Simulation summary

Crystal  Space group  observed  Theory  Atomic volume [Å³/atom]
AlSrLi$_{4}$  Cmcm, #63  -  r2SCAN  25.1
K3AlF6  Fm-3m  -  r²SCAN+rVV10  15.3
Hf$_{3}$YN$_{4}$  R$\bar{3}$m, #166  -  PBEsol  12.0
Cd5OS4  Cmc21  -  r²SCAN+rVV10  22.8
ZnCa$_{2}$AsN  Fmmm, #69  -  HSE06  18.4
RhMgP  Pnma, #62  -  r²SCAN+rVV10  14.6
ordered Mg$_{1.5}$Zn$_{0.5}$Au  Cmmm, #65  -  r2SCAN  17.4
NiCa$_{2}$Si  R3m, #160  -  r2SCAN  26.4
MoTaSe$_{2}$S$_{2}$  P$\bar{6}$m2, #187  -  optB86b-vdW  19.9
Y6Tl2N  Fm-3m  -  r2SCAN  25.4
CuPd$_{2}$Cr  P4/mmm, #123  -  r2SCAN  14.0
Mg2TaN3  Cmc21  -  r2SCAN  13.2
Sc$_{6}$HO  P$\bar{3}$1c, #163  -  r2SCAN  18.2
defect chalcopyrite CdIn2Te4  I-4  volume 34.10 Å³/atom (diffraction)  r²SCAN+rVV10  35.3
Y4Sb3Te  Pmmm  -  PBEsol  28.5
scandium(III) telluride  R$\bar{3}$m, #166  Sc2Te3 (Fddd): volume 29.41 Å³/atom (298 K, diffraction)  HSE06  31.5
Ca2PbO4  Pbam  volume 13.73 Å³/atom (diffraction)  r2SCAN  13.8
Be$_{2}$Si$_{2}$AsP$_{3}$  C2, #5  -  HSE06  17.1
Ti3NiAl2N  Fd-3m  volume 13.12 Å³/atom (diffraction)  r2SCAN  12.9
Ni$_{15}$Mn$_{2}$Y$_{2}$  R$\bar{3}$m, #166  -  r2SCAN  12.6
ordered Hf$_{0.2}$Ti$_{0.8}$Te$_{2}$  P$\bar{3}$m1, #164  -  r²SCAN+rVV10  27.9
TiCu$_{3}$Se$_{4}$  P$\bar{4}$3m, #215  -  r2SCAN  22.3
CuHf$_{2}$Ge$_{4}$  Cmcm, #63  volume 16.57 Å³/atom (diffraction)  PBEsol  16.5
Au$_{2}$CaSi  Cmcm, #63  -  r2SCAN  20.9
NbAl$_{2}$LiO$_{6}$  R3, #146  -  r2SCAN  9.5
Ag2CdSnTe3S  Cm  -  r2SCAN  31.3
tarbuttite (zinc hydroxyphosphate)  -  volume 10.82 Å³/atom (diffraction)  r2SCAN  10.8
Sc$_{3}$GeC  Pm$\bar{3}$m, #221  -  r²SCAN+rVV10  17.3
BiLaCaSrO$_{6}$  Pc, #7  -  r2SCAN  14.9
Y3HfN4  Cmmm  -  r2SCAN  13.7
CuRhZr$_{2}$  P2$_{1}$/m, #11  -  r2SCAN  17.9
Nb$_{2}$Ta$_{2}$Ti  C2/m, #12  -  PBEsol  17.4